{"compound": "Y3IrNi2Al3", "space_group": "P-62m", "method": "PBEsol+DMFT", "largest lasting moment of a d shell in the paramagnet [μB]": 0.026, "largest instantaneous moment of a d shell [μB]": 0.998, "mass enhancement of the quasiparticles": 1.050}
{"compound": "half-Heusler ZnLiAs", "method": "GGA-PBEsol", "density [g/cm³]": 4.809, "mean distance to the nearest neighbour [Å]": 2.546, "lattice constant a [Å]": 5.881, "mean distance from the As site to its 8 nearest neighbours [Å]": 2.546, "experimental value": "density 4.58 g/cm³ (zincblende), a = 5.924 Å (fluorite)"}
{"compound": "AlInCaCl4F2", "space_group": "#5", "method": "r²SCAN", "remark": "doubtful", "hole mass (harmonic mean over directions) [m_e]": 3.400}
{"compound": "CuAuHf", "space_group": "#129", "method": "TPSS", "density of states within about 0.2 eV of the Fermi level [states/eV per atom]": 0.475}
{"compound": "ZnHg2MgS4", "space_group": "#121", "method": "HSE06", "formation energy [eV per atom]": -0.75}
{"compound": "MoTiGe2", "space_group": "#44", "method": "BEEF-vdW", "formation energy [eV per atom]": -0.12}
{"compound": "zinc-blende ZnSe", "space_group": "F-43m", "system": "at 1 GPa", "method": "GGA-PBEsol", "remark": "without LO-TO splitting", "highest zone-center phonon frequency [cm⁻¹]": 214, "experimental value": "ZnSe (zinc blende, F-43m) at ambient pressure: highest zone-centre phonon 205 cm⁻¹ (powder, 300 K, Raman scattering)"}
{"compound": "PtCu2Nb", "space_group": "#123", "method": "PET-MAD-S 1.6 (machine-learned potential)", "bulk modulus [GPa]": 173}
{"compound": "NaC", "space_group": "Immm", "method": "DD-r2SCANH", "theoretical smallest direct gap [eV]": 6.677}
{"compound": "Pt2Se3Te", "space_group": "P3m1", "method": "optB88-vdW", "density of states within about 0.2 eV of the Fermi level [states/eV per atom]": 0.293}
{"compound": "Mg2La3Sn", "space_group": "Cmmm", "method": "r²SCAN", "volume [Å³ per atom]": 31.2}
{"compound": "Sr2BaSiO5", "space_group": "#69", "method": "GGA-PBEsol", "remark": "doubtful: two programs disagree under PBEsol", "mean electron effective mass [electron masses]": 1.18}